Calculated properties

orthorhombic hafnium silicate (HfSiO4) (Pmn21) by GGA-PBEsol => G_H 127.0 GPa, E_Hill 324.7 GPa, Poisson's ratio from the Hill-averaged bulk and shear moduli 0.278, longitudinal sound speed in the polycrystalline material 7.473 km s⁻¹, v_t (polycrystal) 4.142 km s⁻¹, Debye temperature from elastic wave velocities 635.2 K; vs measured: HfSiO4 (I41/amd): Young's modulus 297 GPa (powder, nanoindentation)
B2 VMn, (110)-oriented surface, 10.2-Å-thick slab by GGA-PBEsol (remark: doubtful: it includes the strain energy of another functional's geometry) => γ_surf 3.43 J/m²
orthorhombic yttrium fluoride (YF3) (Pnma), (010)-oriented surface, 6.9-Å-thick slab by PBE0@PBE => E_vac − E_CBM 1.21 eV
t-barium tetrafluorostannate by HSE (remark: doubtful: the step to a band edge, which was taken from another method's bands, may not hold here) => computed lowest direct band-gap energy E_dir 4.550 eV
LaIrSi3 (I4mm), Ge substituting for Si (5-fold site), 1 in 15 by vdW-DF-cx => DOS within ~0.4 eV of E_F 0.317 states/eV per atom
In2GaAlO6 (Cm) by GGA-PBEsol => mean atomic volume 11.2 Å^3/atom
β-gallium(III) oxide (C2/m), (001)-oriented surface, 5.6-Å-thick slab by rev-vdW-DF2 => computed lowest direct band-gap energy E_dir 1.549 eV; vs measured: bulk Ga2O3 (β, monoclinic, C2/m): smallest direct gap 4.76 eV
cubic NaSb2 (Fd-3m), neutral V(Sb) defect, 48-atom supercell, Sb-rich conditions by GGA-PBEsol (remark: doubtful: the cell's symmetry or starting geometry may have kept it from a lower structure) => E_form 0.74 eV
InAl2GaO6 (Cm) by PBE+D3(BJ) => harmonic average of the effective mass of holes over crystal directions 3.663 m₀
titanium disilicide (TiSi2), film, in (001) orientation,, roughly 11 angstroms thick by SCAN => electron work function 3.80 eV
rock-salt ZnO (Fm-3m), (001) surface, 8.5 Å film by GGA-PBEsol => E_vac − E_CBM 4.44 eV; vs measured: ZnO (wurtzite, P63mc): electron affinity 4.35 eV
trigonal Si6GeC5 (P31m), neutral Si(C) defect (site 2 of 2), relative to the pure elements, supercell of 36 atoms by r2SCAN+D3(BJ) (remark: doubtful: it includes the strain energy of another functional's geometry) => E_form 2.10 eV
monoclinic HfTiN2 (C2/m), (010)-oriented surface, 4.6-Å-thick slab by LDA => DOS within ~0.2 eV of E_F 0.621 states/eV per atom
palladium (Pd) by LDA (remark: doubtful: the average over energy may be far from the value at the Fermi level itself, and can even change the other way) => DOS within ~0.4 eV of E_F 1.651 states/eV per atom
monoclinic La2TaNbO8 (C2) by r²SCAN => lattice constant a 7.283 Å, b-axis lattice constant 11.49 Å, unit-cell parameter c 5.175 Å
monoclinic Co2NiSi6 (C2/m), neutral O(i) defect, cell size N_atoms = 36 by GGA-PBE => largest atomic shift in the host crystal 0.325 Å